DFT results

Experimentally, Zr3GeO8 (I-42m) has a volume of 10.91 Å³/atom (diffraction). Zr<sub>3</sub>GeO<sub>8</sub> (space group P-43m) was studied in rigid-ion Morse (force field), where its average volume per atom equals 11 Å3/atom.

Fe<sub>4</sub>Pt<sub>5</sub> (space group I4/mmm) was studied in WC, where its density of states within about 0.2 eV of the Fermi energy equals 1.047 states/eV per atom, its spin polarisation of the electronic states near the Fermi level equals -51.15 % and its largest local magnetic moment (spin contribution) equals 2.866 μB.

Ba2YS3 (space group P-3m1) was studied in DFT-HSE06, where its density of states within about 0.2 eV of the Fermi energy equals 0.276 states/eV per atom.

Within DFT-PBEsol, YPd (space group Cmcm) is found to have a density of states within about 0.2 eV of the Fermi energy of 0.677 states/eV per atom and a Fermi-surface average of v<sub>F</sub> of 4.656 10⁵ m/s.

Pb<sub>5</sub>STe<sub>4</sub> (space group C2/m) was studied in DFT-PBEsol (remark: without LO-TO splitting), where its highest-frequency Γ mode without LO–TO splitting equals 158 1/cm.

Within DFT (LDA), InGa<sub>2</sub>AlSb<sub>4</sub> (space group I-4) is found to have a calculated smallest direct gap of 0.323 eV.

Experimentally, unstrained Ga2O3 (β, C2/m) has a smallest direct gap of 4.9 eV (ARPES). β-Ga<sub>2</sub>O<sub>3</sub> (space group C2/m) (uniaxial [010] strain of -2%) was studied in GW (G₀W₀@r2SCAN), where its calculated smallest direct gap equals 4.703 eV.

TaNb<sub>2</sub>N (space group Cmmm) was studied in DFT-r2SCAN (remark: without LO-TO splitting), where its highest-frequency Γ mode without LO–TO splitting equals 686 1/cm.

As measured, GeTe (R3m) has a formation enthalpy of -7.8 kcal/mol (298 K). Within DFT-HSE06, cubic GeTe (space group Fm-3m) is found to have a formation energy per atom of 0.0 eV atom⁻¹.

Within DFT-r2SCAN, TaTiB4 (space group Pmmm) (1 + 1 superlattice) is found to have a formation energy per atom of -0.9 eV atom⁻¹.

NiPd<sub>2</sub>Cu<sub>3</sub>P<sub>6</sub> (space group R-3) was studied in DFT-r2SCAN, where its average volume per atom equals 14 Å3/atom.

RbScZnBr<sub>6</sub> (space group P312) was studied in DFT-PBEsol (remark: doubtful), where its harmonic average of the effective mass of holes over crystal directions equals 1.737 m₀.

Within DFT-r2SCAN, SrIr<sub>2</sub>B<sub>2</sub> (space group Fddd) is found to have an electron-phonon coupling strength λ of 0.188 and an electron mean free path λ (300 K) of 12.49 nm.

Within EV93, Zn<sub>7</sub>S<sub>2</sub>Te<sub>5</sub> (space group R3m) is found to have a calculated band gap of 0.9 eV.

MgZnIn (space group F-43m) was studied in DFT-r2SCAN, where its average volume per atom equals 22 Å3/atom.

Within revTPSS, CsZnInBr4Cl2 (space group C2) (remark: doubtful: it includes the strain energy of another functional's geometry) is found to have a formation energy per atom of -1.2 eV atom⁻¹.

kotulskite (PdTe) (space group P63/mmc) was studied in HISS (remark: without LO-TO splitting), where its highest-frequency Γ mode without LO–TO splitting equals 183 1/cm.

CdIn<sub>2</sub>SiO<sub>6</sub> (space group R3) (+1.5% (0001) biaxial strain) was studied in B3LYP, where its calculated band gap equals 3.2 eV.

InNbO4 (space group I41md) was studied in DFT-r2SCAN, where its density ρ equals 6.088 g/cm³, its average nearest-neighbor distance equals 1.988 Å, its unit-cell edge length a equals 6.796 Å, its unit-cell edge length c equals 6.419 Å and its mean bond length between the In site and its 6 nearest neighbours equals 2.157 Å.

Within DFT-HSE06, AgAl (space group Cmcm) (on the lattice of AgSn) (remark: doubtful: it relaxed to a cell whose proportions differ from the given one's by over 8%) is found to have a density of states within about 0.2 eV of the Fermi energy of 0.315 states/eV per atom and a Fermi-surface average of v<sub>F</sub> of 9.988 10⁵ m/s.

SnGe<sub>3</sub>Si<sub>6</sub> (space group I-4m2) was studied in vdW-DF2, where its formation energy per atom equals 0.1 eV atom⁻¹.

Within PET-OMat-S (machine-learned potential), K<sub>2</sub>VCl<sub>3</sub>F (space group Immm) (remark: not the ground state) is found to have a frequency of the lowest Γ-point optical mode (negative values denote imaginary frequencies) of 53.81 1/cm.

Within MACE-MPA-0 (machine-learned potential), LuAgO (space group P4/nmm) is found to have a frequency of the lowest Γ-point optical mode (negative values denote imaginary frequencies) of 46.84 1/cm.

Within DFT-HSE06, Ni<sub>5</sub>Si (space group Cmmm) (remark: doubtful) is found to have a frequency of the lowest Γ-point optical mode (negative values denote imaginary frequencies) of -446.0 1/cm.